DFT results

| crystal | space group | system | method | remark | result | expt. |
|---|---|---|---|---|---|---|
| CsCl-type YIr | - | - | BEEF-vdW | - | net magnetic moment μ 0.0 μ_B/atom | - |
| demicheleite-(I) (BiSI) | - | r2SCAN+rVV10 optimized structure | PBE0 | it relaxed far from the starting structure | computed VBM–CBM gap 3.1 eV | band gap 1.63 eV (band-edge photoluminescence peak at room temperature) |
| rhombohedral lithium molybdenum oxide (Li2MoO4) | #148 | - | vdW-DF-cx | - | sound velocity, longitudinal 4.57 km/s; shear-wave speed 2.27 km/s; Θ_D 311 K | - |
| double perovskite Ca2AlTaO6 | - | - | HSE | of the electrons alone, at long wavelengths | optical index n 1.95; double refraction 0.0119 | - |
| Na2Ti2Sb2O | I4/mmm | - | r²SCAN+D4 | - | unit cell dimension a 4.158 Å; length of lattice vector c 16.421 Å | a = 4.144, c = 16.561 Å (anti-K2NiF4 type) |
| monoclinic GaTe | C2/m | - | RPBE | it relaxed far from the starting structure; the highest polar mode's | ω_TO(Γ) 254 cm-1 | - |
| zinc telluride (ZnTe) | - | - | revPBE | - | high-frequency relative permittivity 8.93 | electronic permittivity 7.28 (sphalerite) |
| K2Hg3Sn2S8 | Aea2 | - | GGA-PBE | - | computed direct band gap 1.82 eV | - |
| LuCo3B2 | P6/mmm | - | vdW-DF-cx | - | unit cell dimension a 4.893 Å; length of lattice vector c 3.003 Å | a = 4.959, c = 3.035 Å (298 K) |
| BaZnF4 | Cmc21 | - | PBE+D3 | - | C33 75.9 GPa; C44 16.3 GPa; C66 26.6 GPa | - |
| tetragonal LuNi2B2C | #139 | - | PBE0 | - | cell volume per atom 10 Å^3/atom | - |
| orthorhombic Sb2Se3 | - | r2SCAN+rVV10 optimized structure | r²SCANh | - | computed direct band gap 1.53 eV | smallest direct gap 1.22 eV |
| monoclinic KYbSiS4 | #4 | - | r²SCAN0 | - | computed direct band gap 3.79 eV | - |
| calcium oxide (CaO) | - | - | AM05 | - | sound velocity, longitudinal 7.94 km/s; shear-wave speed 4.79 km/s; Θ_D 660 K | longitudinal speed of sound 7.933 km/s (rock salt, 273 K, Hill average of single-crystal constants, ultrasonic pulse), transverse speed of sound 4.92 km/s (rock salt, 298 K, Hill average of single-crystal constants, ultrasonic pulse), Debye temperature 673 K (298 K, from elastic constants, sound velocities) |
| half-Heusler TiNiSb | - | - | revPBE+D3 | - | unit cell dimension a 5.835 Å | a = 5.872 Å (diffraction) |
| half-Heusler ErPdSb | - | - | vdW-DF2 | - | cell volume per atom 26 Å^3/atom | - |
| Na3As-type Na3Sb | - | - | r²SCAN+D4 | - | heat of formation -0.6 eV atom⁻¹ | formation enthalpy -200 kJ/mol |
| tetragonal KIO4 | #88 | - | HSEsol | - | heat of formation -0.7 eV atom⁻¹ | formation enthalpy -467.2 kJ/mol (298 K) |
| monoclinic manganese boride (MnB4) | #14 | - | r²SCAN | - | cell volume per atom 7 Å^3/atom | MnB4 (C2/m): volume 7.33 Å³/atom (diffraction) |
| marcasite-type OsP2 | Pnnm | on the r2SCAN structure | HSE06 with spin-orbit coupling | - | computed VBM–CBM gap 1.4 eV | band gap 1.13 eV (powder, 298 K, diffuse reflectance) |
| A15 V3Sn | - | - | vdW-DF-cx | - | unit cell dimension a 4.905 Å | a = 4.96 Å (beta-W type, polycrystal, X-ray diffraction) |
| CdI2-type MgI2 | #164 | - | HSEsol | - | computed VBM–CBM gap 4.5 eV | - |
| olivine-type LiNiPO4 | - | - | optB88-vdW | - | unit cell dimension a 10.045 Å; length of lattice vector b 5.872 Å; length of lattice vector c 4.696 Å | a = 10.032, b = 5.852, c = 4.678 Å (olivine, powder XRD, on the paper's own axes) |
| monoclinic thallium tin sulfide (Tl2SnS3) | #12 | r2SCAN+rVV10 optimized structure | G0W0 from r²SCAN, plus r²SCAN's shift by spin-orbit coupling | - | computed VBM–CBM gap 1.6 eV | band gap 1.44 eV (monoclinic) |